First-principles data

## Ta2O3F3 (C2/c, #15)
DFT (r2SCAN) results
spin polarisation of the current, negative for the minority spin: 0.00 %
lowest plasma frequency of any direction: 3.06 eV
highest plasma frequency of any direction: 3.54 eV
resistivity times mean free path: 20.6 10⁻¹⁶ Ω m²
resistivity times mean free path, along the best axis: 18.5 10⁻¹⁶ Ω m²
resistivity times mean free path, along the worst axis: 22.5 10⁻¹⁶ Ω m²

## SrCuPF (P4/nmm, #129)
DFT (r2SCAN) results
shear modulus: 41 GPa
Young's modulus: 103 GPa

## Ba2CaBi2 (Pnma)
r2SCAN+rVV10 results
density: 6.11 g/cm³
cohesive energy: 3.51 eV/atom

## In3GaSe3 (Pnnm), temperature: 300
DFT (r2SCAN) results
lattice thermal conductivity along c at 300 K by the Boltzmann equation in r2SCAN: 1.31 W/(m K)

## UNpTi (P-6m2, #187)
DFT (r2SCAN) results
formation energy: -0.01 eV/atom

## Ac2InGe2 (P4/mbm, #127)
DFT-PBEsol results
shear modulus: 31 GPa
Young's modulus: 79 GPa

## SrCaMgPd2 (Pnma, #62)
DFT (r2SCAN) results
density: 4.96 g/cm³
energy above competing phases: 84 meV/atom
cohesive energy: 3.29 eV/atom
states at Fermi level: 0.43 per eV per atom

## ZnInNS (R3m)
hybrid DFT (HSE06) results
least vertical distance from the electrons' band to the next, near its edge, in HSE06, up to 5 eV: 1.82 eV

## Ti3B2C2 (R-3m, #166)
DFT (r2SCAN) results
phonon-limited resistivity at 300 K along the best direction in r2SCAN: 8.92 μΩ cm
ratio of the highest to the lowest resistivity by direction in r2SCAN: 1.04
phonon-limited resistivity at 77 K by Ziman's formula in r2SCAN: 0.26 μΩ cm
rise of the phonon-limited resistivity with temperature at 300 K in r2SCAN: 0.558 % per K
Drude lifetime of the electrons at 300 K in r2SCAN: 36.7 fs
plasma energy in r2SCAN: 3.82 eV

## Ta3V5O15 (P-1, #2)
r2SCAN+U results
largest atomic moment: 1.52 μB
magnetisation: 0.46 T
lead of parallel spins over the best other order: 3 meV per magnetic atom

## CdZnSb2 (P212121), temperature: 300, bands: hse06, carriers: electrons, doping: 19
strained cells' stresses (r2SCAN+rVV10) results
longitudinal modulus, as AMSET was given it: 87 GPa

## SrLaVO5 (P21/c, #14)
DFT (r2SCAN) results
bulk modulus: 77 GPa

## In2Se3 (P63mc)
optB86b-vdW results
volume: 25.6 Å³/atom
expt.: In2Se3 (R-3m): volume = 27.85 Å³/atom (diffraction)

## ordered Mg0.8Cd0.2S (I-4m2, #119)
DFT (r2SCAN) results
lattice thermal conductivity in its best direction at 300 K by the Boltzmann equation in r2SCAN: 15.07 W/(m K)

## ZnTi2N3 (R3m, #160)
r2SCAN, harmonic results
lowest optical phonon at Γ (negative if imaginary) by r2SCAN: 93 cm⁻¹
highest phonon at Γ without the LO shift by r2SCAN: 743 cm⁻¹
lowest phonon among the waves that double the cell (negative if imaginary) by r2SCAN: 46 cm⁻¹
most imaginary phonon (negative, or 0 if there is none) by r2SCAN: 0 cm⁻¹
top of the phonon spectrum by r2SCAN: 744 cm⁻¹
mean phonon frequency by r2SCAN: 357 cm⁻¹

## HgCdAsBr (P2/m, #10)
r2SCAN+rVV10 results
magnetic moment: 0.00 μB/atom

## V2Au3N (P-3m1, #164)
DFT (r2SCAN) results
shear modulus: 54 GPa
Young's modulus: 145 GPa

## MgSi(BO3)F3 (R3, #146)
r2SCAN+rVV10 results
shear modulus: 97 GPa
Young's modulus: 239 GPa

## Fe2Co3Al (Cmmm, #65)
DFT (r2SCAN) results
magnetic moment: 1.67 μB/atom

## W8N (Fmm2, #42)
DFT (r2SCAN) results
shear modulus: 164 GPa
Young's modulus: 422 GPa

## Ba3RuOH6 (P4/mbm, #127)
DFT (r2SCAN) results
density: 5.60 g/cm³
energy above competing phases: 396 meV/atom
cohesive energy: 3.31 eV/atom
states at Fermi level: 0.19 per eV per atom

## MgHBr (R-3m)
r2SCAN+rVV10 results
bulk modulus: 23 GPa

## Au6Ge5S9 (P2221)
r2SCAN+rVV10 results
magnetic moment: 0.00 μB/atom

## Lu5RhAu9 (I4mm, #107)
DFT (r2SCAN) results
density: 15.59 g/cm³
energy above competing phases: 33 meV/atom
cohesive energy: 4.73 eV/atom
states at Fermi level: 0.39 per eV per atom